Simulation summary

Crystal  Symmetry  System  Functional  Remark  Result  measured
Ni3TeO6  R3  -  DFT-PBEsol  -  unit-cell parameter a 5.068 Å; length of lattice vector c 13.75 Å; crystallographic density Dx 6.511 g cm⁻³; mean nearest-neighbor separation 1.987 Å  a = 5.109, c = 13.767 Å (292 K, X-ray diffraction)
tetragonal LiAlI4  P-4m2  -  r2SCAN+rVV10  -  harmonic average of the effective mass of holes over crystal directions 0.473 m₀  -
monoclinic In7AlP2As6  Pm  pressure: 2 GPa  DFT (LDA)  -  volume 25.4 Å3/atom  -
trigonal CdZnO2  P3m1  biaxially strained by +0.75% in the (0001) plane  DFT (LDA)  without LO-TO splitting  top zone-centre optical mode 573 1/cm  -
trigonal W3MoS7Se  P3m1  -  GFN1-xTB (tight binding)  doubtful: it relaxed to a cell whose proportions differ from the given one's by over 8%  volume 17.3 Å3/atom  -
monoclinic CoPdNi2Si8  Cm  biaxially strained by +0.8% in the (010) plane  DFT-r2SCAN  -  volume 13.6 Å3/atom  -
orthorhombic W2MoO9  Cmmm  biaxially strained by -2% in the (001) plane  DFT-PBEsol  -  energy relative to the unstrained structure 18.66 meV/atom; mean in-plane stress σ∥ (positive = tensile) -9.922 GPa  -
trigonal HfTi4Se10  P-3m1  -  PBE+D3(BJ)  -  volume 21.2 Å3/atom  -
orthorhombic ScMnBO4  Pmc2_1  -  DFT-r2SCAN  -  maximum local spin moment 4.550 μ_B  -
HfTi2Nb3N6  C2/m  +1% uniaxial strain along [001]  DFT-PBEsol  -  unit-cell parameter a 13.40 Å; cell length b 3.049 Å; length of lattice vector c 6.240 Å; crystallographic density Dx 8.535 g cm⁻³; mean nearest-neighbor separation 2.131 Å; smallest first-neighbour distance of niobium 2.144 Å  -
rhombohedral Sc4Al3N7  R-3m  R-3m site ordering, fraction of unlike pairs = 43%  DFT-r2SCAN  -  heat of formation -1.82 eV/atom  -
tetragonal Ba2ZrTiO6  P4/mmm  constrained to the Sr2ZrTiO6 lattice  SevenNet-0 (machine-learned potential)  without LO-TO splitting  top zone-centre optical mode 786 1/cm  -
hexagonal WC  -  -  DFT-r2SCAN  -  volume 10.4 Å3/atom  volume 10.32 Å³/atom (diffraction)
orthorhombic TiNbSi4  Amm2  -  DFT-PBE  -  volume 14.8 Å3/atom  -
Sn3C2Ge  P3m1  at 6 GPa  r2SCAN+rVV10  -  near-Fermi-level density of states (DOS, window half-width ≈ 0.4 eV) 0.186 states/eV per atom  -
hexagonal Ni2TeSe  P-6m2  constrained to the Cu2TeSe lattice  HSEsol+SOC  -  theoretical bandgap energy 0.00 eV  -
trigonal CrTiWN3  P3m1  -  DFT-PBEsol  doubtful  volume 9.2 Å3/atom  -
orthorhombic Ni2GeBi  Amm2  -  DFT-PBE  -  heat of formation -0.06 eV/atom  -
cubic PbSnO3  Pm-3m  constrained to the PbTiO3 lattice  BLYP  -  effective mass of electrons 0.28 m₀  -
trigonal Ta2Ge  P-3m1  -  DFT-PBE  -  volume 18.3 Å3/atom  -
B1 InN  -  -  DFT-PBEsol  -  volume 12.6 Å3/atom  InN (P63mc): volume 15.39 Å³/atom (diffraction)
rhombohedral Sc2GaAlO6  R3  constrained to the Sc2InAlO6 lattice  HSE03  -  theoretical bandgap energy 5.00 eV  -
monoclinic Ta2VMoP4  Pm  -1% strain applied along the [010] axis  DFT-PBE  -  unit-cell parameter a 5.805 Å; cell length b 3.279 Å; length of lattice vector c 6.362 Å; crystallographic density Dx 8.674 g cm⁻³; mean nearest-neighbor separation 2.450 Å; smallest first-neighbour distance of phosphorus 2.415 Å  -
half-Heusler TiCoAs  -  shear strain of +4.5% between the [001] and [110] directions  DFT-r2SCAN  -  energy relative to the unstrained structure 9.310 meV/atom; τ 4.588 GPa  -